Calculated properties

| Crystal | Symmetry | Method | Result | observed |
|---|---|---|---|---|
| MnGa4 | Im-3m, no. 229 | PBE+D3 | spin moment of Mn 1.10 μB | ordered moment = 0.8 μB (for Mn, at 1.5 K, by neutron powder diffraction, on a polycrystal) |
| half-Heusler MnNiSb | F-43m | revPBE | spin moment of Mn 3.68 μB; spin moment of Ni 0.24 μB | ordered moment = 3.85 μB (for Mn, XMCD sum rules), ordered moment = 0.19 μB (for Ni, at 15 K, by polarised neutron scattering) |
| BiMnO3 | C2/c, no. 15 | r2SCAN meta-GGA | spin moment of Mn 3.81 μB | BiMnO3 (monoclinic perovskite, C2): ordered moment = 3.2 μB (for Mn, 20 K, neutron powder diffraction) |
| pyrite-type MnTe2 | Pa-3, no. 205 | optB86b-vdW | spin moment of Mn 2.94 μB | ordered moment = 5 μB (cubic, for Mn, 4.2 K) |
| beta-MnB | - | optB88-vdW | spin moment of Mn 1.83 μB | - |
| hexagonal LuMnO3 | P63cm, no. 185 | LAK | spin moment of Mn 3.25 μB | ordered moment = 3.3 μB (for Mn, 10 K, neutron powder diffraction) |
| olivine LiMnPO4 | - | DFT (PBE) | spin moment of Mn 4.13 μB | ordered moment = 5.2 μB (olivine, for Mn, neutron diffraction) |
| MnGeP2 | I-42d | DFT (PBEsol) | spin moment of Mn 3.14 μB | - |
| MnB4 | P21/c | SCAN | spin moment of Mn 0.31 μB | - |
| alpha-MnS | - | optB86b-vdW | spin moment of Mn 3.37 μB | ordered moment = 4.54 μB (powder, for Mn, 4.2 K, neutron diffraction) |
| Pb2MnO4 | P-421c, no. 114 | rVV10 | spin moment of Mn 2.31 μB | - |
| Heusler Ru2MnSi | - | AM05 | spin moment of Mn 2.85 μB | - |